Simulation summary

When Mg31NbC48 in Cm is calculated with DFT (r2SCAN), the formation energy from the elements is 0.13 eV atom⁻¹. When Ho2O2Te (holmium oxytelluride) in I4/mmm is calculated with HSE06+D3, the formation energy from the elements is -3.26 eV atom⁻¹. When Mg8ZnN6 in P6_3/mcm is calculated with hybrid DFT (HSE06), the formation energy from the elements is -0.65 eV atom⁻¹. We ran DFT (r2SCAN) on Y12MgCo5 in Immm and found that its formation energy from the elements is -0.07 eV atom⁻¹. We ran DFT (r2SCAN) on RbEr(SeO3)Cl2 in P2_1/c and found that its formation energy from the elements is -2.25 eV atom⁻¹. We ran r²SCAN+rVV10 on CaThBr6 in Pmma and found that its formation energy from the elements is -2.06 eV atom⁻¹. We ran r²SCAN+U on Cr2TeO6 in P4_2/mnm and found that its formation energy from the elements is -1.91 eV atom⁻¹. We ran r²SCAN+rVV10 on KBiCu2S3 in P-1 and found that its formation energy from the elements is -0.60 eV atom⁻¹. When Sn5Se7 in C2/m is calculated with DFT-PBEsol, the formation energy from the elements is -0.37 eV atom⁻¹. When CdMoN2 in P6_3mc is calculated with r²SCAN+rVV10, the formation energy from the elements is -0.25 eV atom⁻¹. We ran DFT (r2SCAN) on Ni2PtSi4 in R-3m and found that its formation energy from the elements is -0.48 eV atom⁻¹. We ran r²SCAN+rVV10 on NbV3O10 in P-4m2 and found that its formation energy from the elements is -2.54 eV atom⁻¹. We ran DFT (r2SCAN) on MgNiIn in P6_3/mmc and found that its formation energy from the elements is -0.15 eV atom⁻¹. We ran optB86b-vdW on Bi2O2Se (bismuth oxyselenide) in I4/mmm and found that its formation energy from the elements is -1.08 eV atom⁻¹. When it is measured, the formation enthalpy is -437.7 kJ/mol, or -0.9072 eV/atom (298 K, temperature dependence of measured decomposition pressure). We ran DFT (r2SCAN) on Sm3Ru2Ga3 in Cmcm and found that its formation energy from the elements is -0.61 eV atom⁻¹. When delafossite cuprous ferrite is calculated with r²SCAN+U, the formation energy from the elements is -1.26 eV atom⁻¹. When it is measured, the formation enthalpy is -122.5 kcal/mol (298 K).